Formula; Symmetry; System; measured; Functional; Remark; Formation energy [eV per atom]
Cu4 Ge2 Pd5 Sb1; No. 156; -; -; DFT (r2SCAN); doubtful: it includes the strain energy of another functional's geometry; -0.21
V3CrAl2C2; P3m1; -; -; RPA@PBEsol; doubtful: it includes the strain energy of another functional's geometry; -0.45
PbHgS2; P4/mmm; -; -; PET-OMat-S (machine-learned potential); -; 0.05
strontium nitride hydride; No. 227; -; -; hybrid DFT (HSE06); -; -0.63
Cr1 Pt6 Y1; No. 123; -; -; DFT (r2SCAN); -; -0.66
Hf2Mo; C2/m; -; -; hybrid DFT (HSE06); doubtful: it includes the strain energy of another functional's geometry; -0.02
Ge4 Se1 Te3; No. 6; -; -; DFT (r2SCAN); doubtful: it includes the strain energy of another functional's geometry; -0.06
Hf1 Zn1; No. 129; -; -; hybrid DFT (HSE06); doubtful: it includes the strain energy of another functional's geometry; -0.14
Cd1 Pb1 Se2; No. 123; -; -; DFT (PBEsol); -; -0.18
Hf1 Mo1 Si4 Ta4; No. 83; -; -; BEEF-vdW; -; -0.54
Ag1 Cu2 Hf3 S8; No. 166; -; -; DFT (LDA); doubtful: it includes the strain energy of another functional's geometry; -1.14
In1 Sn1 Ti6; No. 25; -; -; hybrid DFT (HSE06); doubtful: it includes the strain energy of another functional's geometry; -0.23
kesterite CZSiS; No. 82; -; -; WC; -; -0.66
CsRbAgP; P21/m; -; -; MACE-MPA-0 (machine-learned potential); -; -0.30
S1 Se1 Sn2; No. 115; -; -; DFT (r2SCAN); -; -0.10
lead metagermanate; No. 59; -; -; SCAN; doubtful: it includes the strain energy of another functional's geometry; -1.33
AgZn5; Cmmm; -; -; PET-OMat-S (machine-learned potential); -; -0.01
InBiSe2; R3m; R3m order with 55% unlike pairs; -; PET-OMAD-S (machine-learned potential); -; -0.33
Ag5 Al2; No. 2; -; -; hybrid DFT (HSE06); doubtful: it includes the strain energy of another functional's geometry; -0.05
Ba7 Bi2 O2 Sc1; No. 139; -; -; DFT (PBEsol); -; -1.18
NaAg3C4N4S4; P1; -; -; hybrid DFT (HSE06); doubtful: it includes the strain energy of another functional's geometry; 0.08
Al1 In2 P2 Sb1; No. 164; -; -; PET-OMat-S (machine-learned potential); -; -0.08
Pb3 S2 Te1; No. 15; -; -; DFT (PBEsol); -; -0.45
As3SbSTe5; R3m; -; -; rev-vdW-DF2; -; -0.04
Al1 Ba1 O4 Y1; No. 107; -; -; hybrid DFT (HSE06); -; -3.21
Co4 Ga2 Mg1 Ta1; No. 123; -; -; MACE-MPA-0 (machine-learned potential); -; -0.28
FeSi5; I4/mcm; -; -; hybrid DFT (HSE06); -; 0.32
B4 Cr1 Mo1; No. 191; -; -; PET-OMat-S (machine-learned potential); -; -0.32
Ag2 In1 Sn1; No. 11; -; -; hybrid DFT (HSE06); doubtful: it relaxed to a cell whose proportions differ from the given one's by over 8%; 0.04
Hf2 O8 Ti1 Zr1; No. 12; -; -; DFT (r2SCAN); -; -3.71
Mg4 Nb2 O9; No. 176; -; Mg4 Nb2 O9 (P-3c1): formation enthalpy = -4424 kJ/mol (powder, DSC heat of reaction of MgO with Nb2O5); hybrid DFT (HSE06); -; -2.84
Sr1 Zn2; No. 227; -; -; DFT (PBEsol); -; -0.15